DFT results

Within PBEsol, In2AlGaP2Sb2 [Pm] is found to have a formation energy of -0.15 eV per atom.

YLuOs4Si4 [Cmmm] was studied in PBEsol, where its density equals 11.60 g/cm³, its mean distance to the nearest neighbour equals 2.533 Å, its lattice constant a equals 5.827 Å, its lattice constant b equals 9.585 Å, its lattice constant c equals 5.827 Å and its mean distance from Y to its 16 nearest neighbours equals 3.158 Å.

Within r²SCAN+D3(BJ), InAlTe3 [C2/m] is found to have a computed smallest direct gap of 0.787 eV.

Ag2HgSnS2Se2 [Fmm2] was studied in r²SCAN+D3(BJ), where its formation energy equals -0.31 eV per atom.

Within MACE-MPA-0 (machine-learned potential), YZrC2 [P4/mmm] is found to have an elastic constant C44 of 109.5 GPa, a Poisson's ratio (Hill average) of 0.234, a longitudinal speed of sound in a polycrystal of 7.282 km/s, a transverse speed of sound in a polycrystal of 4.290 km/s and an elastic Debye temperature of 577.2 K.

Within r²SCAN, InMnVF6 [P312] is found to have a largest spin moment on one atom of 4.415 μB.

Within HSE06, TiGeAs [P4/nmm] is found to have a computed band gap of 0.00 eV.

Ca3BSbO3 [P6_3/mmc] was studied in r²SCAN+D4, where its volume equals 18.1 Å³ per atom.

1T-SnSe2 [P-3m1] (at 2 GPa) was studied in LDA, where its volume equals 23.3 Å³ per atom. When SnSe2 (P-3m1) at ambient pressure is measured, the volume is 25.64 Å³/atom (diffraction).

KScSeTe [R3m] was studied in PBEsol, where its elastic Debye temperature equals 253.9 K.

Within r²SCAN, CdMg3ZnS2Te3 [Cm] (-2.4% biaxial strain in the (001) plane) is found to have an energy relative to the unstrained cell of 6.466 meV/atom and a mean in-plane stress, positive in tension of -1.538 GPa.

Nb4Se3S [P-6m2] was studied in PBEsol, where its lowest optical phonon at the zone centre (negative if imaginary) equals 91.19 cm⁻¹.

CsNa2As [R3m] was studied in PBEsol (remark: without LO-TO splitting), where its highest zone-center phonon equals 205 cm⁻¹.

NiAs-type SnCu [P6_3/mmc] (+2.4% isotropic strain within the (10-10) plane) was studied in optB88-vdW, where its volume equals 21.0 Å³ per atom. When unstrained SnCu (P63/mmc) is measured, the volume is 19.33 Å³/atom (diffraction).

CaHSCl [P63mc] (on the lattice of SrHSCl) was studied in r²SCAN, where its computed band gap equals 4.60 eV.

Within HSE06, ilmenite-type CaSnO3 (-2% [11-20] uniaxial strain) is found to have a computed band gap of 4.89 eV. Measurements on unstrained CaSnO3 (R-3) find a band gap of 4.4 eV (powder, optical absorption).

K2CaH3F [Immm] was studied in PBEsol, where its hole mass (harmonic mean over directions) equals 1.551 m_e, its shear modulus (Hill average) equals 16.55 GPa, its Young's modulus (Hill average) equals 40.71 GPa, its Poisson's ratio (Hill average) equals 0.230 and its longitudinal speed of sound in a polycrystal equals 5.188 km/s.

V5Mg [Cmmm] was studied in r²SCAN, where its density equals 5.418 g/cm³, its mean distance to the nearest neighbour equals 2.472 Å, its lattice constant a equals 4.536 Å, its lattice constant b equals 12.40 Å, its lattice constant c equals 3.041 Å and its mean distance from the Mg site to its 14 nearest neighbours equals 2.878 Å.

Within r²SCAN, Ga2BN2Sb [Cm] is found to have a density of states within about 0.2 eV of the Fermi level of 0.131 states/eV per atom.

Within PBEsol, CdHgSSe [Pmm2] (remark: without LO-TO splitting) is found to have a highest zone-center phonon of 251 cm⁻¹.

Ga2At3 [I4_1/amd] ((110)-plane biaxial strain: +1.5%, cell clamped out of plane) was studied in HSE06, where its computed band gap equals 0.00 eV.

Ni5GeGa [P4/mmm] was studied in PET-OMat-S (machine-learned potential), where its lowest optical phonon at the zone centre (negative if imaginary) equals 121.9 cm⁻¹.

Ba2MnTeO6 [Fm-3m] was studied in PBE0 (remark: not the ground state), where its computed band gap equals 3.05 eV.

TiMoCAs [P63mc] was studied in PBEsol, where its lowest optical phonon at the zone centre (negative if imaginary) equals 108.3 cm⁻¹, its resistivity from phonons at 300 K (in the basal plane) equals 34.15 μΩ cm, its resistivity from phonons at 300 K (along c) equals 29.30 μΩ cm, its electron-phonon coupling constant λ equals 0.626 and its electrons' mean free path at 300 K equals 3.790 nm.